Calculated properties

Calculations on a neutral Cu interstitial in WMoS4 (P-6m2) (under +3% of biaxial strain in the (0001) plane, 24-atom cell) with optB88-vdW yield a calculated largest eigenvalue gap in the neighborhood of the Fermi level of 0.332 eV and a calculated E_gap (HOMO-LUMO) of 0.000 eV. In the lab, undoped WMoS4 (alloy, P63/mmc) shows a band gap of 1.4 eV (photoluminescence at ambient conditions).
With vdW-DF-cx, we obtain for a Cl-on-Te substitution (Cl_Te) (next to 3 Ga) in InGaTe2 (P-6m2) (1 in every 16 substituted) a calculated largest eigenvalue gap in the neighborhood of the Fermi level of 0.214 eV and a calculated E_gap (HOMO-LUMO) of 0.000 eV.
With LDA, we obtain for Mg substituting for Cr in NaCrSe2 (R-3m) (14.3% Mg) a calculated largest eigenvalue gap in the neighborhood of the Fermi level of 0.711 eV and a calculated E_gap (HOMO-LUMO) of 0.000 eV.
Calculations on an Al-on-Mg substitution (Al_Mg) in rutile magnesium fluoride (1 in every 8 substituted) with PBEsol yield a calculated largest eigenvalue gap in the neighborhood of the Fermi level of 6.421 eV and a calculated E_gap (HOMO-LUMO) of 0.000 eV. In experiments on undoped MgF2 (P42/mnm), the optical gap is 11.8 eV (single crystal).
With HSE06@PBE, we obtain for Tl3AsSe2S (Cm) a calculated largest eigenvalue gap in the neighborhood of the Fermi level of 1.432 eV and a calculated E_gap (HOMO-LUMO) of 1.432 eV.
With PBEsol, we obtain for a neutral Al vacancy defect (Vac_Al) (site 3 of 4) in InGaAl4N6 (Cm) (simulation box of 24 atoms) (remark: doubtful: the moment doesn't fit the electron count, so bands are partly filled on this k-mesh) a calculated largest eigenvalue gap in the neighborhood of the Fermi level of 1.512 eV and a calculated E_gap (HOMO-LUMO) of 0.000 eV.
With LDA, we obtain for Ge2SiN4 (Pm) a calculated largest eigenvalue gap in the neighborhood of the Fermi level of 3.034 eV and a calculated E_gap (HOMO-LUMO) of 3.034 eV.
With PBE, we obtain for neutral Li at an interstitial site (Li_i) in SrMg2FeH8 (P-3m1) (simulation box of 36 atoms) a calculated largest eigenvalue gap in the neighborhood of the Fermi level of 1.499 eV and a calculated E_gap (HOMO-LUMO) of 0.000 eV.
Calculations on Al substituting for Zn (site 2 of 2) in MgZn2O3 (Cmc21) (1 in 8) with r²SCAN+rVV10 yield a calculated largest eigenvalue gap in the neighborhood of the Fermi level of 1.968 eV and a calculated E_gap (HOMO-LUMO) of 0.000 eV. Experiment gives MgZn2O3 (alloy, P63mc) a band gap of 3.99 eV (film, optical transmission).
Calculations on a neutral O vacancy (4-fold site) in HfZr2TiO8 (I-42m) (24-atom cell) with PBEsol yield a calculated largest eigenvalue gap in the neighborhood of the Fermi level of 2.490 eV and a calculated E_gap (HOMO-LUMO) of 0.554 eV.
With PBE, we obtain for PtSnS (P213) a calculated largest eigenvalue gap in the neighborhood of the Fermi level of 0.657 eV and a calculated E_gap (HOMO-LUMO) of 0.657 eV.
With HSE06, we obtain for a vanadium-on-Cd substitution in MgCdTe2 (R3m) (+0.75% biaxial strain in the (0001) plane (cubic {111}), 14.3% V substitution) (remark: doubtful) a calculated largest eigenvalue gap in the neighborhood of the Fermi level of 1.545 eV.
Calculations on Sc2InN3 (Immm) (under +2.4% of biaxial strain in the (001) plane ({110} on the underlying cubic axes)) with PBE yield a calculated largest eigenvalue gap in the neighborhood of the Fermi level of 1.119 eV and a calculated E_gap (HOMO-LUMO) of 1.119 eV.
With GFN1-xTB (tight binding), we obtain for AlB3P2As2 (R3m) a calculated largest eigenvalue gap in the neighborhood of the Fermi level of 0.394 eV and a calculated E_gap (HOMO-LUMO) of 0.394 eV.
With HSEsol, we obtain for HfSSe (P-3m1) a calculated largest eigenvalue gap in the neighborhood of the Fermi level of 1.173 eV and a calculated E_gap (HOMO-LUMO) of 1.173 eV.
Calculations on CdZnIn4O8 (F-43m) with r2SCAN yield a calculated largest eigenvalue gap in the neighborhood of the Fermi level of 1.673 eV and a calculated E_gap (HOMO-LUMO) of 1.673 eV.
Calculations on K4HgP2 (R-3m) (under +0.8% of biaxial strain in the (0001) plane) with LAK yield a calculated largest eigenvalue gap in the neighborhood of the Fermi level of 1.341 eV and a calculated E_gap (HOMO-LUMO) of 1.341 eV.
With PBEsol+D3(BJ), we obtain for a neutral Bi vacancy (next to 6 Se) in laitakarite (Bi4Se3) (R-3m) (28-atom cell) a calculated largest eigenvalue gap in the neighborhood of the Fermi level of 0.245 eV and a calculated E_gap (HOMO-LUMO) of 0.000 eV.
Calculations on neutral O at an interstitial site (O_i) in trigonal selenium (simulation box of 27 atoms) with HSE06@PBE yield a calculated largest eigenvalue gap in the neighborhood of the Fermi level of 1.744 eV and a calculated E_gap (HOMO-LUMO) of 1.744 eV. Measurements on undoped Se (P3121) find a band gap of 1.74 eV.
With PBE+D3, we obtain for BiSb3Se3Te3 (Cm) a calculated largest eigenvalue gap in the neighborhood of the Fermi level of 0.291 eV and a calculated E_gap (HOMO-LUMO) of 0.291 eV.
Calculations on BaTiTe2H2 (Pmm2) (biaxially strained by +0.75% in the ordered crystal's own (100) plane) with PBE yield a calculated largest eigenvalue gap in the neighborhood of the Fermi level of 0.226 eV and a calculated E_gap (HOMO-LUMO) of 0.226 eV.
With PBE, we obtain for a Pb-on-Al substitution (Pb_Al) in Sc4AlN5 (R-3m) (1 in every 4 substituted) a calculated largest eigenvalue gap in the neighborhood of the Fermi level of 0.321 eV and a calculated E_gap (HOMO-LUMO) of 0.000 eV.
Calculations on a neutral O vacancy in Ge2N2O (Cmc21) (30-atom cell) with PBEsol yield a calculated largest eigenvalue gap in the neighborhood of the Fermi level of 2.679 eV and a calculated E_gap (HOMO-LUMO) of 2.679 eV.
Calculations on a neutral Ga-on-P antisite defect (Ga_P) (next to 2 Ga and 2 In) in In2GaP3 (Imm2) (simulation box of 30 atoms) with r2SCAN yield a calculated largest eigenvalue gap in the neighborhood of the Fermi level of 0.922 eV and a calculated E_gap (HOMO-LUMO) of 0.000 eV.